Calculated properties

When La4FeRu3Si4 (space group I-42m) is calculated with PBEsol, the elastic stiffness constant C33 is 80.68 GPa and the elastic stiffness constant C44 is 22.20 GPa.
We ran HSE06@PBE on a two-dimensional crystal of ordered MoS0.5Se1.5 and found that its calculated band gap is 2.10 eV.
We ran MACE-MPA-0 (machine-learned potential) on Sn2ZrTiO6 (space group P4mm) (remark: doubtful: it relaxed to a cell whose proportions differ from the given one's by over 8%; without LO-TO splitting) and found that its highest Γ-point phonon frequency is 872 cm^-1.
When titanium dioxide (space group Pca2_1) (at 6 GPa) is calculated with r2SCAN, the volume is 10.0 Å^3/atom. When TiO2 (P42/mnm) at ambient pressure is measured, the volume is 10.41 Å³/atom (diffraction).
We ran PBEsol on Au2MnSnS4 (space group I-42m) and found that its volume is 22.4 Å^3/atom.
We ran LDA on Mg3S2Se (space group P-3m1) (+2% biaxial strain in the (11-20) plane, other dimensions held) and found that its softest optical mode frequency at q = 0 (negative if unstable) is 102.6 cm^-1 and its orientationally averaged electronic relative permittivity εr,∞ is 5.907.
We ran PBE on RhCu2 (space group I4/mmm) (remark: doubtful) and found that its net magnetic moment μ is 0.08 Bohr magnetons per atom.
When K2S (space group Fm-3m) is calculated with PBE (remark: without LO-TO splitting), the highest Γ-point phonon frequency is 161 cm^-1.
We ran MS2 on SnSi3C4 (space group P-43m) (+1% uniaxial strain along [111]) and found that its calculated smallest direct gap is 1.940 eV.
We ran HSE06 on AlPb2TaO6 (space group Amm2) and found that its calculated band gap is 2.71 eV.
When CoTi (space group Pm-3m) (on the lattice of CoFe) is calculated with WC+SOC, the mean Fermi velocity ⟨vF⟩ is 3.539 10⁵ m/s.
When CdCrF4 (space group I4/mcm) (+1.5% shear strain between [110] and [001]) is calculated with LDA+U, the net magnetic moment μ is 0.67 Bohr magnetons per atom.